Rb5SiAs3 (Pnma): theory against experiment

Volume
- calculated, r²SCAN+rVV10: 33.8 Å³/atom
- lab: 34.55 Å³/atom (diffraction)